DFT results

Task: estimate the DFT-PBEsol result for WTi3Si2V2 [Pm].
Answer: enthalpy of formation -0.20 eV atom⁻¹

Task: estimate the SevenNet-l3i5 (machine-learned potential) result for Mg2HgZnO4 [P4mm].
Answer: single-crystal elastic constant C44 19.49 GPa, Poisson's ratio (Voigt–Reuss–Hill average) 0.364, longitudinal acoustic velocity (polycrystalline average) 4.838 km s⁻¹, aggregate shear-wave velocity VS 2.236 km s⁻¹ and θD from elastic constants 329.2 K

Task: estimate the DFT-r2SCAN result for sodium copper fluoride (Na2CuF4) [P2_1/c].
Answer: maximum local spin moment 0.759 Bohr magnetons

Experimentally, CuCl (F-43m) has a band gap of 3.4 eV (0 K).
Q: What does DFT-PBEsol give for wurtzite copper monochloride [P6_3mc]?
A: The calculated band gap is 0.57 eV.

Task: estimate the DFT-PBEsol result for Zn5Hg2S6Te [R3m] (biaxial ε∥ = -1%, (0001) plane).
Answer: total energy per atom referenced to zero strain 2.077 meV/atom and average in-plane stress (tensile positive) -1.239 GPa

Task: estimate the DFT-PBE result for copper gallium aluminum oxide (Cu2GaAlO4) [P-3m1].
Answer: CBM effective mass 0.52 m₀

Task: estimate the SevenNet-l3i5 (machine-learned potential) result for FeCoNi2 [R-3m].
Answer: V/N 10.9 Å³ per atom

Experiment gives PbZrO3 (Amm2) a volume of 14.36 Å³/atom (diffraction).
Task: estimate the SevenNet-l3i5 (machine-learned potential) result for lead(II) zirconate [Amm2].
Answer: V/N 15.2 Å³ per atom

Experiment gives Ir (Fm-3m) a volume of 14.15 Å³/atom (diffraction).
Task: estimate the DFT (LDA) result for face-centered cubic iridium (remark: doubtful).
Answer: V/N 13.8 Å³ per atom

Task: estimate the DFT-r2SCAN result for ordered W0.6Mo0.4 [C2/m] (biaxial ε∥ = +1.6%, (001) plane).
Answer: V/N 16.2 Å³ per atom

Q: What does DFT (LDA) give for the Pd-Au-Ag-In compound Pd4Au3Ag2In3 [P-3m1] (remark: doubtful: it includes the strain energy of another functional's geometry)?
A: The enthalpy of formation is -0.29 eV atom⁻¹.

Task: estimate the PET-OMAD-S (machine-learned potential) result for ordered Ta0.25Nb0.75P [C2] (+2.25% [100] uniaxial strain).
Answer: total energy per atom referenced to zero strain 7.884 meV/atom and stress along the uniaxial loading direction (positive for tension) 7.247 GPa